HSE06 hybrid DFT run on yttrium indium copper oxide (YIn2Cu3O6) (C2/m, no. 12) finished: calculated smallest direct gap = 2.408 eV
GGA-PBE run on Ta2O5 (I4/mmm), at 1.5 GPa finished: calculated smallest direct gap = 1.692 eV; vs experiment: Ta2O5 (Amm2) at ambient pressure: band gap 4.0 eV (powder, diffuse reflectance)
HSE06@PBE run on HfZrO3Te, sheet, +2% uniaxial strain along the shortest lattice vector, other dimensions fixed finished: calculated smallest direct gap = 1.556 eV
DFT-LDA run on germanium monosulfide (Cmcm, no. 63) finished: calculated smallest direct gap = 0.833 eV; vs experiment: GeS (Pnma): smallest direct gap 1.6 eV (single crystal, room-temperature absorption)
vdW-DF-cx run on MoSeTe (P-3m1, no. 164) finished: calculated smallest direct gap = 1.217 eV
HSE06@PBE run on anatase-type stannic oxide finished: calculated smallest direct gap = 3.726 eV; vs experiment: SnO2 (P42/mnm): band gap 3.6 eV (300 K, optical)
HSE06 hybrid DFT run on palladium platinum iodide (PdPtI4) (Pc, no. 7) finished: calculated smallest direct gap = 1.492 eV
r2SCAN meta-GGA run on pyrite-type ruthenium diselenide finished: calculated smallest direct gap = 0.811 eV
r2SCAN meta-GGA run on ordered YScAl0.5In1.5N4 (P2, no. 3), +0.75% axial strain in the [001] direction finished: calculated smallest direct gap = 1.514 eV
PBE0 run on tetragonal perovskite PTO, biaxially strained by +2% in the (110) plane, cell otherwise fixed finished: calculated smallest direct gap = 4.658 eV
r2SCAN meta-GGA run on Al2BN3, sheet finished: calculated smallest direct gap = 3.783 eV
HSE06@PBE run on InGa2BN4 (P3m1, no. 156) finished: calculated smallest direct gap = 1.836 eV